Computed values

Q: What does r2SCAN give for SrSiO3 in Pm-3m?
A: The incompressibility is 229 GPa.
As measured, it has a bulk modulus of 211 GPa (diamond-anvil cell P-V data).

Task: estimate the r²SCAN+U result for CK₃NiO₇P in Pmmn, No. 59.
Answer: ⟨V_Bader⟩(K) 18.3 Å^3, ⟨V_Bader⟩(Ni) 9.1 Å^3, ⟨V_Bader⟩(C) 3.3 Å^3, ⟨V_Bader⟩(P) 2.8 Å^3 and ⟨V_Bader⟩(O) 15.2 Å^3

Task: estimate the r²SCAN+U result for Gd₃MoO₇ in P2₁2₁2₁, No. 19.
Answer: modulus of rigidity 69.0 GPa, tensile modulus 175 GPa, lateral contraction ratio ν 0.27, ρ 7.63 g/cm^3, bulk modulus (K) 118 GPa and elastic anisotropy (universal index) 0.50

Q: What does r2SCAN give for AlGaHf in Cmmm, No. 65?
A: The density of states at the Fermi level is 0.27 per eV per atom.

Task: estimate the r²SCAN+U result for CoF₉Ga₂ in C2/m, No. 12.
Answer: net magnetization 0.00 μB per atom

Q: What does r²SCAN+U give for FeMn₂O₁₈Ta₆ in C2/m, No. 12?
A: The E above hull is 6 meV per atom, the ρ is 8.05 g/cm^3 and the formation energy per atom including spin-orbit coupling is -2.947 eV atom⁻¹.

Task: estimate the r2SCAN result for Li₂Ag₄P₆O₁₈·2H₂O in P-1, No. 2.
Answer: H–O nearest-neighbor distance 0.98 Å, P–O nearest-neighbor distance 1.48 Å, Li–O nearest-neighbor distance 1.90 Å and Ag–O nearest-neighbor distance 2.31 Å

Q: What does r2SCAN give for ordered Sr₀.₇₅Ca₀.₂₅Pd₂ in R3m, No. 160?
A: The volume is 19.9 A^3/atom.

Q: What does r²SCAN+rVV10 give for Br₆CaCsTl in P312, No. 149?
A: The mh (∥ ab) is 5.4 m0 and the hole effective mass along the c axis is 38 m0.

Task: estimate the r²SCAN+rVV10 result for C₆H₃₄B₂₀N₂O₂ in P-1, No. 2.
Answer: conduction-band effective mass at 22° from [110] 18 m0 and conduction-band effective mass at 26° from [1−11] 28 m0

Task: estimate the r2SCAN result for Pr2PtO4 in Cmce.
Answer: average net Bader charge per Pr atom 2.18 e, average net Bader charge per Pt atom 0.72 e and average net Bader charge per O atom -1.27 e

Task: estimate the r2SCAN result for Hf4W2Al3C3 in C2/c.
Answer: resistivity–mean free path product along the worst axis 49.2 ×10⁻¹⁶ Ω m²

Q: What does r²SCAN+rVV10 give for Br₆Cs₂Cu₂Pd in C2/m, No. 12?
A: The E above hull is 17 meV per atom, the cohesive energy per atom is 3.11 eV atom⁻¹ and the ρ is 4.95 g/cm^3.

Q: What does r²SCAN+rVV10 give for CrKMgTe₃ in P2₁/m, No. 11?
A: The net magnetization is 0.50 μB per atom.

Q: What does r2SCAN give for Mo₃Ta₄W₂ in P-3m1, No. 164?
A: The W–Mo nearest-neighbor distance is 2.69 Å and the Ta–Mo nearest-neighbor distance is 2.75 Å.

Task: estimate the r²SCAN+rVV10 result for BaSrCuTe3 in Cmcm.
Answer: ΔHf -1.31 eV atom⁻¹